Computed values

compound & space group & case & method & computed electronic band gap [eV] & expt. \\
\hline
KNa2PO4 & I-42m & - & LAK & 5.06 & - \\
CuScSn & P6$_{3}$mc & on the lattice of CuTiSn & DFT-HSE06 & 0.00 & - \\
Nb$_{2}$W$_{3}$Mo$_{4}$ & P$\bar{3}$m1 & - & DFT-HSE06 & 0.00 & - \\
lead disulfide (PbS$_{2}$) & I4/mcm & on the lattice of PbSe2 & DFT-HSE06 & 0.73 & - \\
ordered Ga$_{0.2}$Al$_{0.8}$As$_{0.2}$Sb$_{0.8}$ & R3m & -3% biaxial strain in the (0001) plane & HISS & 0.90 & - \\
Mg2Si & Fm-3m & +2% biaxial strain in the (111) plane & N12 & 0.00 & unstrained Mg2Si (antifluorite, Fm-3m): band gap = 0.77 eV (0 K, indirect) \\
Zr2Cu2GaAl & P-6m2 & on the lattice of Zr2Pt2GaAl & LAK & 0.00 & - \\
alpha-germanium(II) telluride & - & -0.8% biaxial strain in the (10-10) plane & mBEEF & 0.35 & unstrained GeTe (R3m): optical gap = 0.8 eV (crystalline, approximate absorption edge, probably Burstein-shifted above the true gap) \\
TiP-type zirconium monoarsenide & - & +3.6% shear strain between [11-20] and [0001] & rev-vdW-DF2 & 0.00 & unstrained ZrAs (P63/mmc): band gap = 0 eV (metallic, no gap) \\
ordered In$_{0.75}$Ga$_{0.25}$S & R3m & - & RS-DDH & 1.85 & - \\
CsLi$_{2}$Cl$_{2}$I & P2$_{1}$/m & - & DFT-HSE06 & 5.81 & - \\
zincite (zinc monoxide) & - & +1.6% biaxial strain in the (11-20) plane, other dimensions held & DFT (LDA) & 0.70 & unstrained ZnO (P63mc): band gap = 3.2 eV (bulk) \\
Ta$_{3}$MoN$_{2}$ & P3m1 & - & AM05 & 0.00 & - \\
silicon(IV) oxide (SiO$_{2}$) & Pnma & - & DFT-HSE06 & 7.48 & SiO2 (amorphous, fused silica): band gap = 9.0 eV (298 K) \\
SnSi7 & P-4m2 & +1% biaxial strain in the (001) plane, other dimensions held & HSE12s & 0.79 & - \\
double perovskite barium calcium tungsten oxide & Fm$\bar{3}$m & - & BEEF-vdW & 2.85 & Ba2CaWO6 (I4/m): band gap = 3.6 eV (powder, diffuse reflectance) \\
Zr$_{2}$SnS$_{2}$Se$_{4}$ & P3m1 & +2.4% uniaxial strain along [11-20] & HSE06+D3(BJ) & 0.83 & - \\
TiP$_{4}$ & C2/m & - & HISS & 0.00 & - \\
Mg$_{3}$Cu$_{3}$Ge & R$\bar{3}$m & - & optB86b-vdW & 0.00 & - \\
cubic Na3Sb & Fm-3m & +1% uniaxial strain along [001], other dimensions held & DFT-HSE06 & 1.04 & Na3Sb (hexagonal, P63/mmc): band gap = 1.1 eV (n-type photocathode) \\
CaSnO3 & Cmcm & +2% uniaxial strain along [100] & DFT-PBEsol & 2.37 & unstrained CaSnO3 (Pnma): optical gap = 4.44 eV (at an unstated temperature) \\
Ba2TaNO3 & Cmcm & - & GW (G0W0@r2SCAN) & 2.03 & - \\
Ba2ReH7 & Cm & - & LDA (VWN) & 1.29 & - \\
Ga3AlP2Bi2 & P3m1 & - & N12-SX & 0.00 & - \\